Simulation summary

HSE run on chalcopyrite zinc tin antimonide, -3% strain applied along the [110] axis finished: volume = 31.2 Å³ per atom
r²SCAN run on YZrNi4Al2 (space group P-6m2) finished: volume = 15.4 Å³ per atom
PET-OMAD-S (machine-learned potential) run on PbGaAlS4 (space group P4/nbm) finished: volume = 22.6 Å³ per atom
r²SCAN run on CsRbLi2Hg2Te4 (space group Cmm2) finished: volume = 36.2 Å³ per atom
PET-OMAD-S (machine-learned potential) run on K2NaLiZn2S4 (space group C222) finished: volume = 21.2 Å³ per atom
MACE-MPA-0 (machine-learned potential) run on MgZrRu4 (space group F-43m) finished: volume = 16.2 Å³ per atom
r²SCAN run on BaZn3Ga (space group I4mm) finished: volume = 21.9 Å³ per atom
optB86b-vdW run on Y3InO (space group Pm-3m) finished: volume = 21.4 Å³ per atom
DFT-LDA run on strontium metatantalate (SrTa2O6) (space group P-31m) finished: volume = 13.8 Å³ per atom; vs experiment: SrTa2O6 (Pnma): volume 13.12 Å³/atom (diffraction)
r²SCAN+rVV10 run on CsCl-type RhIn (space group Pm-3m) finished: volume = 16.4 Å³ per atom; vs experiment: volume 16.32 Å³/atom (diffraction)
r²SCAN run on GaAlBAs3 (space group P3m1), +1.5% biaxial strain in the (0001) plane finished: volume = 20.3 Å³ per atom
PET-OMat-S (machine-learned potential) run on ZrNbSb (space group I4/mmm) finished: volume = 21.4 Å³ per atom
PBEsol+D3(BJ) run on SrCuAs (space group P63/mmc) finished: volume = 20.7 Å³ per atom
GGA-PBEsol run on In2Al3As3P2 (space group R3m), at 3 GPa finished: volume = 22.9 Å³ per atom
r²SCAN run on LaAg2Al (space group Fm-3m) finished: volume = 22.1 Å³ per atom
r²SCAN run on Pd4AuCuSn2 (space group Amm2) finished: volume = 16.2 Å³ per atom
DFT-LDA run on In2B3N5 (space group I-4m2), at 2 GPa finished: volume = 8.8 Å³ per atom
r²SCAN run on InGaAl2N4 (space group I-4) finished: volume = 11.8 Å³ per atom
SCAN run on CaLaAuGa (space group F-43m) finished: volume = 25.1 Å³ per atom
r²SCAN run on K2AcLaSe4 (space group P2/m) finished: volume = 33.6 Å³ per atom
MACE-MPA-0 (machine-learned potential) run on ordered Mg0.75Cd0.25O (space group Pmm2) finished: volume = 12.6 Å³ per atom
GGA-PBEsol run on K2AgSbO4 (space group I-4), under biaxial strain of +1% in the (001) plane finished: volume = 18.1 Å³ per atom
GFN1-xTB (tight binding) run on CuPt-ordered InAlP2 (space group R3m), at 1.5 GPa finished: volume = 23.3 Å³ per atom
PET-OMat-S (machine-learned potential) run on NbTaWMo (space group Cmm2) finished: volume = 17.0 Å³ per atom